fcc Co | DFT (PBEsol) | elastic constant C44 165.7 GPa | largest spin moment on one atom 1.731 μB | Drude plasma energy (mean over directions) 7.688 eV | resistivity times mean free path, ρλ (mean over directions) 4.459 10⁻¹⁶ Ω m² | Poisson's ratio (Hill average) 0.286 | longitudinal speed of sound in a polycrystal 6.502 km/s; vs measured: C44 92 GPa (298 K), Poisson's ratio 0.337 (β (fcc), 298 K); Co (P63/mmc): plasma energy 3.97 eV (Drude fit by eye to infrared optical constants), product of resistivity and mean free path 12.2 10⁻¹⁶ Ω m² (film, by Fuchs' model, Fuchs-Sondheimer fit of resistivity against thickness), longitudinal speed of sound 5.88 km/s (293 K); Co (cubic close-packed (fcc), nanocrystalline, Fm-3m): ordered moment 1.8 μB (film, 21.6 nm, for Co, 300 K, SQUID magnetometry)
InP in P63mc, at the lattice parameters of InAs | HSE03 | computed band gap 0.7 eV; vs measured: InP (P63mc): band gap 1.42 eV (nanostructure, 300 K, photoluminescence)
ScSbSeTe2, two-dimensional (2D) nanosheet | DFT (PBEsol) (remark: doubtful) | electron affinity 4.9 eV
SnS2, two-dimensional (2D) nanosheet | HSE06 hybrid DFT | ionization energy 7.4 eV
Sn3GeSi2N8 in Pm, (001) plane strained biaxially by -1.2% | DFT (PBEsol) | computed band gap 1.2 eV
CdMnBi2 in P4/nmm | PW91 (remark: without LO-TO splitting) | top optical phonon 148 cm-1
Ba2NBr in R-3m | DFT (PBEsol) | lattice constant a 4.110 Å | lattice constant c 23.58 Å | density 5.323 g/cm³ | mean distance to the nearest neighbour 2.948 Å
Mg2AsI in R3m, (0001) plane strained biaxially by -3% | DFT (PBEsol) | volume 30 Å³/atom
Bi6TeSe5 in P3m1, (0001) plane strained biaxially by -0.5% | PET-OMAD-S+D3(BJ) (machine-learned potential) | energy relative to the unstrained cell 0.187 meV/atom | mean in-plane stress, positive in tension -0.224 GPa
Y3Si6N11 in P4bm, +1% uniaxial strain along [001] | DFT (PBE) | computed smallest direct gap 3.046 eV
β-GaN, under biaxial strain of +2.4% in the (110) plane, other dimensions fixed | DFT (PBE) | lowest optical phonon at the zone centre (negative if imaginary) 478.1 cm⁻¹
YErCoGe2 in C2/m | DFT (PBE) | lattice constant a 10.39 Å | lattice constant b 4.187 Å | lattice constant c 10.16 Å | β of the conventional cell 117.5 °
KTiPCl in R3m, -1.5% uniaxial deformation along [0001] | PET-OMat-S (machine-learned potential) | volume 23 Å³/atom
KBe2BO3F2 in R32, relaxed from C2 | DFT (PBEsol) | energy of formation -2.9 eV/atom
SrAuBi in P63/mmc, (10-10) plane strained biaxially by +1% | r2SCAN meta-GGA | computed band gap 0.0 eV
Ba2FeNbO6 in P4/mmm, ordered, space group P4/mmm, 33% unlike pairs | DFT (PBEsol) (remark: not the ground state) | volume 13 Å³/atom